{"compound": "hexagonal BeSc2P2Se", "space_group": "P-6m2, #187", "method": "DFT-PBE", "volume per atom [A^3/atom]": 22.4}
{"compound": "trigonal Zn2SSe", "space_group": "P3m1, #156", "method": "DFT-PBEsol", "CBM effective mass [m₀]": 0.13}
{"compound": "α-quartz SiO2", "space_group": "P3221", "method": "hybrid DFT (HSE06)", "calculated minimum direct band gap [eV]": 8.155, "lab value": "SiO2 (P42/mnm): optical gap = 8.75 eV (single crystal, 290 K, optical absorption threshold)"}
{"compound": "cubic perovskite BaTiO3", "method": "DFT-PBE", "remark": "doubtful", "hole eff. mass (directional harmonic avg.) [m₀]": 1.140}
{"compound": "SnGe", "space_group": "P63mc", "method": "DFT (r2SCAN)", "density of electronic states g(E) within roughly 0.2 eV on either side of the Fermi level [states/eV per atom]": 0.018, "ΔE relative to P3m1 [meV atom⁻¹]": -49.49}
{"compound": "cotunnite (PbCl2)", "space_group": "Pnma", "method": "DFT-PBEsol", "maximum first-shell bond length around chlorine [Å]": 3.058}
{"compound": "Sb2S3", "system": "two-dimensional (2D) nanosheet", "method": "DFT-PBEsol", "mean nearest-neighbour (NN) spacing [Å]": 2.696, "height difference Δz between the highest and lowest atoms [Å]": 6.471, "length of lattice vector a [Å]": 3.865, "d_avg (S site to first-shell neighbours) [Å]": 2.760}
{"compound": "monoclinic PdAuSn6Bi2", "space_group": "P2, #3", "system": "-1.2% isotropic strain within the (100) plane", "method": "PET-MAD-S 1.6 (machine-learned potential)", "volume per atom [A^3/atom]": 25.9}